With DFT (PBEsol), we obtain for a neutral tungsten vacancy in W₂Al₅ (space group P4/mbm, no. 127) (42-atom host supercell) a density of states within about 0.4 eV of the Fermi level of 0.432 states/eV per atom. Calculations on RbSb (space group P212121) with hybrid DFT (HSE06) yield a volume of 43.8 Å³ per atom. In experiments on it, the volume is 42.17 Å³/atom (diffraction). Calculations on Hf substituting for Ta in K2TaNbO6 (space group Cm) (1 in 4) with DFT (PBEsol) (remark: doubtful) yield a net spin moment of the cell of 0.292 μB and a largest spin moment on one atom of 0.020 μB. Calculations on a substitutional zinc impurity at the gallium site (4-fold site) in Ga₄AlN₃P₂ (space group C2, no. 5) (sublattice concentration 1/12) with DFT (PBEsol) yield a substitution energy of 1.35 eV. With r2SCAN+rVV10, we obtain for a substitutional vanadium impurity at the selenium site (site 2 of 2) in γ-gallium selenide (space group R3m, no. 160) (sublattice concentration 1/14) (remark: doubtful) a net spin moment of the cell of 5 μB and a largest spin moment on one atom of 3.259 μB. Calculations on Mg3Sc2Co2 (space group P2/m) with optB88-vdW yield a density of states within about 0.4 eV of the Fermi level of 0.780 states/eV per atom. With DFT-LDA, we obtain for ScBiSe₃ (space group P2₁/m, no. 11) (remark: doubtful: it includes the strain energy of another functional's geometry) a formation energy of -1.06 eV per atom. With DFT (r2SCAN), we obtain for Ca substituting for Mg (site 2 of 2) in Mg2ScWO6 (space group R3) (1 in 8) a density of states within about 0.4 eV of the Fermi level of 0.546 states/eV per atom. Calculations on V₄Pt (space group R3̄m, no. 166) with PET-MAD-S 1.6 (machine-learned potential) yield a formation energy of -0.32 eV per atom. With PET-OMAD-S (machine-learned potential), we obtain for MgTaRuIr (space group F4̄3m, no. 216) a volume of 14.9 Å³ per atom. With DFT (r2SCAN), we obtain for a neutral hafnium antisite on the vanadium site in Hf₂VN₃ (space group P3̄m1, no. 164) (supercell size: 24 atoms, reference: pure elements) (remark: doubtful) a formation energy of -1.48 eV. With optB88-vdW, we obtain for a neutral Pd-on-Te antisite in Cs2PdSeTe (space group Imm2) (35-atom cell, from the pure elements) (remark: doubtful: it includes the strain energy of another functional's geometry) a formation energy of 2.14 eV. With DFT (r2SCAN), we obtain for a neutral C vacancy in HfTaC2 (space group R-3m) (28-atom cell) a mean outward shift of the defect site's first shell of neighbours of 0.084 Å and a largest shift of a host atom of 0.104 Å. Calculations on a substitutional ruthenium impurity at the gold site in purple plague (AuAl₂) (sublattice concentration 1/8) with DFT (r2SCAN) yield a substitution energy of 0.32 eV. Calculations on a substitutional gold impurity at the ruthenium site in Hf₂MoRu (space group P4/mmm, no. 123) (sublattice concentration 1/8) with PET-OMat-S (machine-learned potential) yield a substitution energy of 0.34 eV. Calculations on a substitutional boron impurity at the nitrogen site in LiUN₂ (space group I4₁/amd, no. 141) (sublattice concentration 1/16) with hybrid DFT (HSE06) yield a net spin moment of the cell of 6 μB and a largest spin moment on one atom of 0.915 μB. With DFT (r2SCAN), we obtain for Ca₄Fe₄P₄CN₃ (space group I4mm, no. 107) a calculated band gap of 0.00 eV. Calculations on Ba₅Bi₂O₂ (space group C2/m, no. 12) with DFT (r2SCAN) yield a volume of 35.0 Å³ per atom. Calculations on a neutral germanium vacancy in La₃AgAl₃Ge₂ (space group P31m, no. 157) (supercell size: 27 atoms, reference: pure elements) with MACE-MPA-0 (machine-learned potential) yield a formation energy of 1.79 eV. Calculations on Mo substituting for Ti in B11 TiAu (space group P4/nmm) (1 in 16) with DFT (r2SCAN) yield a density of states within about 0.4 eV of the Fermi level of 0.562 states/eV per atom. Calculations on a substitutional cobalt impurity at the platinum site (next to 8 Fe, 2 Ni and 2 Pt) in Fe₄Pt₃Ni (space group C2/m, no. 12) (Co doping level: 8.33%) with optPBE-vdW yield a density of states within about 0.4 eV of the Fermi level of 0.857 states/eV per atom, a spin polarisation near the Fermi level of -25.41 %, a net spin moment of the cell of 51.06 μB and a largest spin moment on one atom of 2.761 μB. With DFT (PBEsol), we obtain for Ag₂Cu₃(110) (space group P4/mmm, no. 123) (slab thickness = 7.9 Å) a surface energy of 1.42 J/m². Calculations on BaSr₂Ag₆ (space group P6/mmm, no. 191) with HSE12 yield a density of states within about 0.4 eV of the Fermi level of 0.332 states/eV per atom. With DFT (r2SCAN), we obtain for FeCo₃Ga₂(110) (space group P4/mmm, no. 123) (slab thickness = 4.0 Å) a magnetic moment of 1.26 μB per atom.